Calculations on neutral S on the Sb site in KSbS2 [C2/c, no. 15] (32-site supercell, all Δμ = 0 relative to the elemental phases) with PBE yield an energy of formation of 1.78 eV.
When SnSe (orthorhombic (GeS-type, Pnma)) is measured, the ionisation energy is 4.92 eV ((100) face, XPS secondary cut-off). With PBEsol, we obtain for rock salt SnSe (001) [Fm-3m, no. 225] (thickness t = 12.1 Å) an E_vac − E_VBM of 4.22 eV.
Calculations on the (11-20) surface of InAlN2 [P3m1] (10.0 Å film) with PBE0@PBE yield an E_vac − E_VBM of 6.42 eV.
With r2SCAN, we obtain for Cd2PbHg3S3Se3 [P31m, no. 157] (remark: doubtful: it includes the strain energy of another functional's geometry) a CdHgSSe–PbHgSSe mixing energy (P3m1 endmembers as reference) of -6.059 meV per atom.
With PBE, we obtain for fluorite-type CoSi2 (110) [Fm-3m, no. 225] (thickness t = 3.8 Å) an average DOS within approximately ±0.2 eV of the Fermi level of 0.638 states/eV per atom.
Experiment gives OsSb2 (Pnnm) a formation enthalpy of -22.2 kJ/mol, or -0.0767 eV/atom (powder, high-temperature direct synthesis calorimetry). Calculations on marcasite-type OsSb2 with LDA yield a formation energy from the elements of 0.09 eV/atom.
With r2SCAN, we obtain for a neutral B interstitial in Hf2TiCN2 [Imm2] (30-atom cell, from the pure elements) (remark: doubtful: it includes the strain energy of another functional's geometry) an energy of formation of 4.11 eV.
Calculations on TaVO4 [Cmmm, no. 65] with CHGNet 0.3.0 (machine-learned potential) yield a volume of 11.5 Å³ per atom.
With PBE, we obtain for cubic BAs (110) [F-43m, no. 216] (thickness t = 10.2 Å) an E_vac − E_VBM of 5.15 eV.
With PBE, we obtain for Co3Al4 (001) [C2/m, no. 12] (thickness t = 13.5 Å) (remark: doubtful: it includes the strain energy of another functional's geometry) a specific surface energy of 1.77 J/m^2.
Calculations on TaNbN2 [Pmm2, no. 25] with SCAN (remark: doubtful: it includes the strain energy of another functional's geometry) yield a formation energy from the elements of -1.27 eV/atom.
With PBE, we obtain for In (0001) [R-3m, no. 166] (thickness t = 22.7 Å) an average DOS within approximately ±0.2 eV of the Fermi level of 0.511 states/eV per atom.
Calculations on a neutral Zn monovacancy (6-fold site) in Ni3Zn2O8 [P63mc, no. 186] (26-site supercell, all Δμ = 0 relative to the elemental phases) with PBE yield an energy of formation of 5.16 eV.
With LDA, we obtain for a sheet of CdI2-type PtO2 (number of layers: 1) a cleavage energy of 0.24 J/m^2.
With PBEsol+D3(BJ), we obtain for a sheet of Bi3SbSe3Te3 [Pm, no. 6] (2 ML) an E_vac − E_VBM of 5.17 eV.
Calculations on the (11-20) surface of hexagonal CsMgCl3 [P63/mmc] (11.2 Å film) with HSE06@PBE yield an EA of 1.94 eV.
With rev-vdW-DF2, we obtain for a (110) film of PbS (thickness t ≈ 8 Å) an a-axis length of 4.245 angstrom, a lattice parameter b of 6.004 angstrom, a mean nearest-neighbor separation of 2.755 angstrom and a thickness d from the bottommost to the topmost atom of 6.349 angstrom.
Calculations on LiAg (10-10) [R-3m, no. 166] (thickness t = 5.1 Å) with PBEsol yield a vacuum work function of 3.65 eV.
Calculations on a sheet of MoSeTe [Pm] (1 layer) with PBE+D3(BJ) yield a formation energy from the elements of -0.30 eV/atom.
Calculations on Pb3Se2Te (001) [Immm, no. 71] (thickness t = 13.2 Å) with PET-OMat-S (machine-learned potential) yield a specific surface energy of 0.28 J/m^2.
With rev-vdW-DF2, we obtain for a sheet of Hf2TiS6 [C2/m, no. 12] (2 ML) an EA of 5.80 eV.
Calculations on Al2Cu (100) [C2/m, no. 12] (thickness t = 4.0 Å) with PET-MAD-S 1.6 (machine-learned potential) yield a specific surface energy of 1.33 J/m^2.
Calculations on Sc3AlN4 (010) [C2/m, no. 12] (thickness t = 6.2 Å) with PBEsol yield a mean nearest-neighbor separation of 1.982 angstrom, a film thickness (nucleus to nucleus) of 4.609 angstrom and a minimum nearest-neighbour distance of 1.886 angstrom.
Calculations on neutral Sc on the Al site in ScAl2N3 [Immm, no. 71] (periodic cell with 30 atoms) with HSE06 yield a calculated maximum bandgap in the neighbourhood of the Fermi energy of 2.320 eV and a calculated E_LUMO − E_HOMO of 2.320 eV.
In the lab, Au (Fm-3m) shows a volume of 16.88 Å³/atom (293 K, diffraction). With WC, we obtain for Au a volume of 17.1 Å³ per atom.
With PET-OMat-S (machine-learned potential), we obtain for InAlAsP (11-20) [P3m1, no. 156] (thickness t = 8.2 Å) a specific surface energy of 0.56 J/m^2.
Calculations on In3PAsSb (11-20) [P3m1, no. 156] (thickness t = 4.3 Å) with PET-OMAD-S (machine-learned potential) yield a specific surface energy of 0.43 J/m^2.
With PBE, we obtain for the (110) surface of GeSiO4 [C2221] (5.1 Å film) an E_vac − E_VBM of 8.43 eV.
As measured, BaZnF4 (Cmc21) has a volume of 14.87 Å³/atom (200 K, diffraction). Calculations on BaZnF4 [Cmc21, no. 36] with SevenNet-0 (machine-learned potential) yield a volume of 15.8 Å³ per atom.
Calculations on a sheet of ZrSeTe [P3m1, no. 156] (number of layers: 1) with r²SCAN+rVV10 yield an EA of 4.90 eV.
With LDA, we obtain for orthorhombic AgInS2 (010) (thickness t = 12.3 Å) an E_vac − E_VBM of 6.01 eV.
Calculations on Al substituting for Hf in HfPtS2Se2 [Imm2] (1 in 4) with PBE yield an a-axis length of 7.322 angstrom, a lattice parameter b of 7.463 angstrom, a cell length c of 9.924 angstrom, a mean distance between the dopant and its 6 nearest neighbours of 2.514 angstrom and a change in cell volume per atom of -2.240 %.